First-principles data

Crystal & Space group & System & Method & Remark & Result & experiment \\
\hline
wurtzite SiGe & P63mc & -3% uniaxial strain along [11-20] & GFN1-xTB (tight binding) & without LO-TO splitting & highest zone-center phonon 347 cm-1 & Si0.5Ge0.5 (diamond-type random alloy, Fd-3m): highest zone-centre phonon = 490 cm⁻¹ (film, 300 K, Raman scattering) \\
CsAuSe & Cmcm & - & DFT (PBE) & - & longest distance from Se to its first shell of neighbours 2.453 Å & - \\
trigonal BaSrHgAs$_2$ & P3m1, trigonal & - & DFT (PBE) & - & lowest optical phonon at the zone centre (negative if imaginary) 49.98 cm⁻¹ & - \\
trigonal Hg$_3$STe$_2$ & P3m1, trigonal & -0.75% uniaxial strain along [0001] & Stillinger-Weber (force field) & - & lowest optical phonon at the zone centre (negative if imaginary) 32.84 cm⁻¹ & - \\